When Lu2SiAt2 (space group R-3m) is calculated with HSE06 hybrid DFT, the theoretical least direct gap is 1.05 eV and the theoretical band gap with spin-orbit coupling is 0.00 eV.

We ran HSE06 hybrid DFT on Rb2CuPtO4 (space group Amm2) and found that its theoretical least direct gap is 1.54 eV.

When Cs3Na2CeBr9 (space group P-3m1) is calculated with HSE06 hybrid DFT, the theoretical least direct gap is 1.40 eV, the theoretical band gap with spin-orbit coupling is 1.14 eV and the theoretical least direct gap with spin-orbit coupling is 1.14 eV.

When C13H17N3O4 (space group P-1) is calculated with r²SCAN+rVV10, the theoretical least direct gap is 2.29 eV.

When BiCuSCl2 (space group Cmcm) is calculated with HSE06 hybrid DFT, the theoretical least direct gap is 1.63 eV, the theoretical band gap with spin-orbit coupling is 1.26 eV and the theoretical least direct gap with spin-orbit coupling is 1.26 eV. As measured, BiCuSCl2 (Cmcm) has a band gap of 1.44 eV (polycrystal, optical transmission) and an optical gap of 1.25 eV (at an unstated temperature, by diffuse reflectance, on a polycrystalline sample).

When NdScNpO6 (space group P-31c) is calculated with HSE06 hybrid DFT (remark: 4f levels left out), the theoretical least direct gap is 3.95 eV.

We ran HSE06 hybrid DFT on Ni3(PO4)2 (space group Cmce) and found that its theoretical least direct gap is 5.08 eV. In the lab, Ni3(PO4)2 (P21/c) shows a band gap of 4.74 eV (powder, diffuse reflectance).

We ran HSE06 hybrid DFT on ErAl3C3 (space group P63/mmc) (remark: 4f levels left out) and found that its theoretical least direct gap is 1.81 eV.

When PtSnO4 (space group Cmmm) is calculated with HSE06 hybrid DFT, the theoretical least direct gap is 1.44 eV, the theoretical band gap with spin-orbit coupling is 1.64 eV and the theoretical least direct gap with spin-orbit coupling is 1.64 eV.

We ran HSE06 hybrid DFT on RbIn3S5 (space group P2/m) and found that its theoretical least direct gap is 2.11 eV and its theoretical band gap with spin-orbit coupling is 2.11 eV.

We ran HSE06 hybrid DFT on K2TlGa3F12 (space group R-3m) and found that its theoretical least direct gap is 6.01 eV, its theoretical band gap with spin-orbit coupling is 5.81 eV and its theoretical least direct gap with spin-orbit coupling is 5.93 eV.

We ran r²SCAN+rVV10 on TlYSnBr6 (space group P-31c) and found that its theoretical least direct gap is 3.39 eV and its theoretical band gap with spin-orbit coupling is 3.07 eV.

We ran HSE06 hybrid DFT on Rb3CuF6 (space group I4/m) and found that its theoretical least direct gap is 4.33 eV.

When C10H20O2 (space group P21) is calculated with r²SCAN+rVV10, the theoretical least direct gap is 6.04 eV.

When C10H14MgN4O8 (space group P-1) is calculated with HSE06 hybrid DFT, the theoretical least direct gap is 4.79 eV and the theoretical band gap with spin-orbit coupling is 4.77 eV.

When ordered Rb0.2K0.8I (space group I4/mmm) is calculated with HSE06 hybrid DFT, the theoretical least direct gap is 4.99 eV, the theoretical band gap with spin-orbit coupling is 4.65 eV and the theoretical least direct gap with spin-orbit coupling is 4.65 eV.

We ran HSE06 hybrid DFT on ordered PbTe0.8S0.2 (space group R-3m) and found that its theoretical least direct gap is 1.02 eV, its theoretical band gap with spin-orbit coupling is 0.15 eV and its theoretical least direct gap with spin-orbit coupling is 0.15 eV.

When Fe3(BO3)F3 (space group P63/m) is calculated with r²SCAN+U, the theoretical least direct gap is 3.24 eV.

We ran HSE06 hybrid DFT on dietzeite (Ca2CrO4(IO3)2·H2O) and found that its theoretical least direct gap is 4.26 eV, its theoretical band gap with spin-orbit coupling is 4.26 eV and its theoretical least direct gap with spin-orbit coupling is 4.26 eV.

We ran HSE06 hybrid DFT on Pb4(CO3)Cl6·H2O (space group P21/m) and found that its theoretical least direct gap is 4.70 eV, its theoretical band gap with spin-orbit coupling is 4.00 eV and its theoretical least direct gap with spin-orbit coupling is 4.04 eV.

When CsCaScF6 (space group Imma) is calculated with HSE06 hybrid DFT, the theoretical least direct gap is 8.39 eV and the theoretical band gap with spin-orbit coupling is 8.37 eV.

When RbCuVCl6 (space group C2) is calculated with r²SCAN+U+rVV10, the theoretical least direct gap is 0.92 eV.

We ran HSE06 hybrid DFT on TiOF2 (space group C2221) and found that its theoretical least direct gap is 5.07 eV and its theoretical band gap with spin-orbit coupling is 5.03 eV. Experiment gives TiOF2 (cubic, Pm-3m) a band gap of 2.97 eV (powder, UV-Vis diffuse reflectance).

When CaNbF6 (space group C2) is calculated with HSE06 hybrid DFT, the theoretical least direct gap is 2.38 eV.